Calculated properties

| formula | space group | system | functional | remark | result | observed |
|---|---|---|---|---|---|---|
| monoclinic Al₂Au₅ | C2/c, No. 15 | constrained to the Cd₅Al₂ lattice | LDA | - | average DOS within approximately ±0.4 eV of the Fermi level 0.347 states/eV per atom | - |
| tetragonal Cr₂Ti₃C₂N₃ | I4mm, No. 107 | - | PET-OMat-S (machine-learned potential) | - | lowest ω_opt(Γ) (< 0 if imaginary) 74.92 1/cm | - |
| orthorhombic AgLaCa₂Se₄ | Cmmm, No. 65 | - | PET-OMAD-S (machine-learned potential) | - | lowest ω_opt(Γ) (< 0 if imaginary) 23.37 1/cm | - |
| rhombohedral SnPb₄S₃Te₂ | R3m, No. 160 | - | HSE06 | doubtful: it includes the strain energy of another functional's geometry | ΔEf -0.5 eV per atom | - |
| indium(II) selenide | - | two-dimensional structure, uniaxial strain εxx = -0.8%, x ∥ shortest lattice vector | PBEsol+D3(BJ) | - | IP 6.1 eV | - |
| tetragonal SnPb₂Mg₂Se₅ | I4/mmm, No. 139 | pressure: 4 GPa | PBEsol | - | volume 24 A^3/atom | - |
| monoclinic ZnHg₂Cd₃Te₆ | Cm, No. 8 | - | PET-MAD-S 1.6 (machine-learned potential) | without LO-TO splitting | highest-frequency Γ mode without LO–TO splitting 169 1/cm | - |
| tetragonal Co₄PdPt₃ | P4mm, No. 99 | - | r²SCAN | - | average DOS within approximately ±0.2 eV of the Fermi level 0.801 states/eV per atom; spin polarisation near the Fermi level -63.43 %; maximum site-projected spin moment 2.206 μB; orbital moment of the most magnetic element 0.086 μB | - |
| tetragonal Al₆NiIrRu₄ | P4mm, No. 99 | - | PBEsol | - | average DOS within approximately ±0.4 eV of the Fermi level 0.546 states/eV per atom | - |
| CaYAg2Ga4 | Amm2 | -1.5% uniaxial strain along [100] | OFR2 | - | average DOS within approximately ±0.2 eV of the Fermi level 0.314 states/eV per atom | - |
| orthorhombic CsPbBr3 | Pnma | - | PBEsol | - | calculated band gap 2.8 eV | - |
| kyanite (Al₂SiO₅) | - | +3% [010] uniaxial strain, lateral dimensions fixed | HSE06 | - | calculated lowest direct band-gap energy E_dir 7.487 eV; axial stress under uniaxial loading (tensile positive) 10.58 GPa | unstrained Al2SiO5 (kyanite, P-1): band gap 9.4 eV (300 K, normal-incidence specular reflectance) |
| rhombohedral CoAl₂Ru₂ | R3m, No. 160 | - | MACE-MPA-0 (machine-learned potential) | - | G_VRH 83.89 GPa; aggregate Young's modulus Y (VRH) 217.0 GPa; second-order elastic constant C11 302.7 GPa; second-order elastic constant C12 120.7 GPa; second-order elastic constant C13 97.66 GPa; second-order elastic constant C33 337.0 GPa | - |
| Y4AlP5 | I4/m | - | BEEF-vdW | - | average DOS within approximately ±0.2 eV of the Fermi level 0.083 states/eV per atom | - |
| orthorhombic Ag₂SbGaSe₄ | Fmm2, No. 42 | - | r²SCAN | - | ρ_calc 5.685 g/cc; avg. NN distance rNN 2.510 Å | - |
| rhombohedral LaGaO3 | R-3c | at 4.5 GPa | WC | - | calculated band gap 3.9 eV | LaGaO3 (orthorhombic perovskite, Pnma) at ambient pressure: band gap 4.4 eV |
| trigonal Nb₂SSeTe₂ | P3m1, No. 156 | P3m1 atomic arrangement with 4% mixed pairs | r2SCAN+D3(BJ) | - | average DOS within approximately ±0.4 eV of the Fermi level 0.764 states/eV per atom; ΔE relative to the P3m1 ordered structure (8% unlike pairs) 13.89 meV/atom | - |
| rhombohedral CdNaF₃ | R3c, No. 161 | - | DD-PBE0 | - | E_onset (α = 10 μm⁻¹) 9.409 eV; reflectivity at 589 nm 2.171 %; n(589 nm) 1.346; imaginary refractive index (589 nm) 0.000; n(193 nm) 1.404; imaginary refractive index (193 nm) 0.000 | - |
| hexagonal niobium disilicide | P6/mmm, No. 191 | - | PBEsol | - | volume 14 A^3/atom | NbSi2 (P6222): volume 14.60 Å³/atom (diffraction) |
| tetragonal Al₂Fe₂Y | I4/mmm, No. 139 | - | r²SCAN | - | average DOS within approximately ±0.2 eV of the Fermi level 0.748 states/eV per atom; spin polarisation near the Fermi level -24.37 %; G_VRH 41.59 GPa; aggregate Young's modulus Y (VRH) 107.9 GPa; second-order elastic constant C11 118.4 GPa; second-order elastic constant C12 68.58 GPa | - |
| triclinic C₂Cl₁₆Si₆ | P1̄, No. 2 | - | r2SCAN+D3(BJ)-ATM | - | volume 25 A^3/atom | - |
| orthorhombic Zn₄SnS₃Se₂ | Imm2, No. 44 | - | HSE06 | - | calculated band gap 1.4 eV | - |
| tetragonal In₃MgBa | I4̄m2, No. 119 | uniaxially strained by +0.75% along [100] | HSE06 | - | calculated band gap 0.0 eV | - |
| tetragonal WHf₄C₂N₃ | I4mm, No. 107 | - | HSE06 | doubtful: it includes the strain energy of another functional's geometry | ΔEf -1.2 eV per atom | - |